| compound | space group | system | theory | volume per atom [Å³/atom] | lab value |
|---|---|---|---|---|---|
| SrHg2O3 | Immm | - | r2SCAN | 15.9 | - |
| RuCoAl | Cmcm | - | HSE12 | 13.2 | - |
| PbCdSn2Sb4 | I-4 | +1.6% biaxial strain in the (001) plane | HSE06 | 38.2 | - |
| Pd2Au2Zn | I4/mmm | - | PBEsol | 15.2 | - |
| TiRuPtCu | Pmmm | - | r2SCAN | 13.8 | - |
| KYS2 | R-3m | - | WC | 25.2 | volume 25.54 Å³/atom (293 K, diffraction) |
| NbRuRhAl | I-4m2 | - | PBEsol | 14.5 | - |
| TaVIr2O8 | Immm | +1% biaxial strain in the (001) plane | PET-OMat-S (machine-learned potential) | 11.5 | - |
| W2AuPd3 | Pmm2 | +1.6% uniaxial strain along [001] | r2SCAN+D3(BJ)+SOC | 15.1 | - |
| Zn3Ga | P-1 | - | HISS | 15.8 | - |
| BaCd3Se4 | P63/mmc | - | HSE06 | 25.7 | - |
| B5AlP4As2 | P3m1 | - | GFN1-xTB (tight binding) | 13.9 | - |
| Be2PbS3 | P-3m1 | - | PET-MAD-S 1.6 (machine-learned potential) | 16.4 | - |
| ordered CdSe0.25Te0.75 | R-3m | - | MACE-MPA-0 (machine-learned potential) | 27.6 | - |
| CsK2Co3Se6 | C2/m | - | r2SCAN | 22.2 | - |
| barium aluminum tantalate | Fm-3m | - | HSE06 | 12.6 | - |
| CaMgPt2O6 | R3 | - | PBEsol | 11.2 | - |
| Zr3Si4C7 | R3m | - | r2SCAN+rVV10+SOC | 12.8 | - |
| Mn4C5 | I4/m | - | r2SCAN | 9.2 | - |
| BaAs2O4 | R-3m | - | r2SCAN+D4 | 16.9 | - |
| LaGaSe2 | Pmc21 | - | LDA | 23.4 | - |
| LiCu2BiS4 | I-42m | -0.75% biaxial strain in the (001) plane | r2SCAN | 20.8 | - |
| monoclinic hafnium(IV) oxide | - | - | PBEsol | 11.3 | volume 11.53 Å³/atom (diffraction) |
| Rh3PtGa2 | P2/m | +3% biaxial strain in the (001) plane | PBEsol | 14.3 | - |